DFT-PBE gives RbPbF3 [Pm-3m] (at 2 GPa) (remark: doubtful; without LO-TO splitting) a maximum zone-center phonon frequency (no LO-TO splitting) of 253 cm⁻¹. PET-OMAD-S (machine-learned potential) predicts that GeHf4Si3 [Cmmm] has a lowest zone-center optical phonon frequency (negative if imaginary) of 89.01 cm⁻¹. EAM (force field) gives Co2PdPt [C2/m] (remark: without LO-TO splitting) a maximum zone-center phonon frequency (no LO-TO splitting) of 262 cm⁻¹. DFT-PBEsol gives MgSi2 [R-3m] (+1.6% uniaxial strain along [0001], other dimensions held) a calculated electronic band gap of 0.00 eV. SevenNet-l3i5 (machine-learned potential) gives HfGe2SiO8 [P2/m] a lowest zone-center optical phonon frequency (negative if imaginary) of 115.9 cm⁻¹. RPBE+D3 gives GaInS2 [P63mc] (on the lattice of InGaSe2) a calculated smallest direct gap of 0.574 eV. DFT-PBEsol predicts that Rh3Pb2S2 [R-3m] (+1% biaxial strain in the (0001) plane) has an out-of-plane strain normal to (0001) of -0.777 %. DFT-PBEsol predicts that Ba2CaO9Ta3 [P4/mmm] has a volume per atom of 13.2 A^3/atom. DFT-PBEsol predicts that Ba3ZrTi2O9 [Pmm2] (-0.8% uniaxial strain along [010]) (remark: doubtful) has a hole conductivity effective mass (directional harmonic mean) of 1.293 mₑ. DFT-PBEsol gives CaCu5-type Co5La [P6/mmm] a volume per atom of 13.8 A^3/atom. Experiment gives it a volume of 14.96 Å³/atom (diffraction). PET-OMat-S (machine-learned potential) predicts that Co3Ni3W2 [Pmmm] has an E_f of 0.01 eV/atom. PBE+SOC predicts that C4NbTa3 [Pm-3m] (+1.6% biaxial strain in the (001) plane) has a DOS at EF of 0.355 states/eV per atom.